First-principles data

[TPSS] MgCd₂ZnS₄ (Pm), neutral interstitial copper, 32-atom cell: calculated widest gap near the Fermi level = 1.443 eV, calculated gap between filled and empty levels = 0.000 eV
[r2SCAN+D3(BJ)+SOC] Mo2Se3Te (P3m1), under -1.5% of biaxial strain in the (0001) plane: calculated widest gap near the Fermi level = 0.734 eV, calculated gap between filled and empty levels = 0.734 eV; vs measured: Mo2Se3Te (alloy, P63/mmc): optical gap = 1.42 eV (1 layer, photoluminescence peak)
[PBE] Sc₄InAlN₆ (Cm), neutral scandium monovacancy (site 1 of 4), 36-atom cell (remark: doubtful: the moment doesn't fit the electron count, so bands are partly filled on this k-mesh): calculated widest gap near the Fermi level = 1.180 eV, calculated gap between filled and empty levels = 0.000 eV
[PBE] carbon (C) (Fd3̄m), nitrogen at a substitutional site, 1 in 54: calculated widest gap near the Fermi level = 3.136 eV, calculated gap between filled and empty levels = 0.000 eV; vs measured: undoped C (diamond, Fd-3m): band gap = 5.4 eV (298 K)
[PBE+D3(BJ)] 3C-silicon carbide, boron atom occupying a silicon lattice site, 1 in 16: calculated widest gap near the Fermi level = 1.349 eV, calculated gap between filled and empty levels = 0.000 eV; vs measured: undoped SiC (3C, F-43m): band gap = 2.2 eV (298 K)
[HSE06@PBE] magnesium oxide (MgO) (P4₂/mnm): calculated widest gap near the Fermi level = 5.051 eV, calculated gap between filled and empty levels = 5.051 eV; vs measured: MgO (rock-salt, Fm-3m): band gap = 7.8 eV (approximate)
[B3LYP] Bi₂FeAlO₆ (R3) (remark: not the ground state): calculated widest gap near the Fermi level = 3.281 eV, calculated gap between filled and empty levels = 3.281 eV, largest spin moment on one atom = 4.127 μB
[optB88-vdW] ferroelectric lithium tantalate, zinc atom occupying a lithium lattice site, 1 in 8: calculated widest gap near the Fermi level = 3.369 eV, calculated gap between filled and empty levels = 0.000 eV; vs measured: undoped LiTaO3 (R3c): band gap = 4.6 eV